When rock-salt ZrN (space group Fm-3m) is calculated with DFT (r2SCAN), the volume is 12.1 Å³/atom. When it is measured, the volume is 11.99 Å³/atom (diffraction). We ran MACE-MPA-0 (machine-learned potential) on Fe2CoNi9 (space group P4/mmm) and found that its formation energy is -0.05 eV/atom. When Sn2Cd6Se6TeS (space group Imm2) is calculated with BLYP, the density of states within about 0.4 eV of the Fermi level is 0.151 states/eV per atom. We ran rev-vdW-DF2 on AgNCO (space group Pm) and found that its energy relative to the Cmcm order is 56.21 meV/atom.